Formula	Symmetry	Case	Theory	Average volume per atom [Å^3/atom]	measured
hcp W	-	-	PET-OMat-S (machine-learned potential)	16.6	W (Im-3m): volume 15.85 Å³/atom (diffraction)
TlScF4	P4/mmm	+1% uniaxial strain along [001]	GGA-PBEsol	17.8	-